Calculated properties

| Compound | Symmetry | System | Method | Volume [Å³/atom] | lab value |
|---|---|---|---|---|---|
| C2H5Cl | P21/c | under 1 GPa pressure | DFT-LDA | 8.2 | C2H5Cl (P21/c) at ambient pressure: volume = 10.85 Å³/atom (100 K, diffraction) |
| SrZnS2O8 | P-3 | - | MACE-MPA-0 (machine-learned potential) | 13.2 | - |
| Al4Ti3C6 | R-3m | - | GGA-PBEsol | 10.7 | - |
| LaPdAuSn2 | P4/nmm | - | GGA-PBEsol | 22.8 | - |
| AlAsSSe3 | P1 | [010] axis strained uniaxially by -0.8% | GGA-PBEsol | 25.1 | - |
| Au2CuZrTe4 | I-42m | - | r2SCAN meta-GGA | 30.4 | - |
| In3Al2Ga2N2As5 | Cm | - | PET-OMat-S (machine-learned potential) | 21.7 | - |
| C2H8CaN2O4Te2 | P21/c | under 8 GPa pressure | rVV10 | 10.7 | - |
| Ta2Ir12AlGa | I4/mmm | - | GGA-PBEsol | 14.3 | - |
| BeAg2GeTe4 | Ama2 | - | PET-MAD-S 1.6 (machine-learned potential) | 29.1 | - |
| PbAl2ZrO6 | Amm2 | - | GGA-PBEsol | 11.2 | - |
| TlSe-type InGaSe2 | - | under 2 GPa pressure | GGA-PBEsol | 23.2 | - |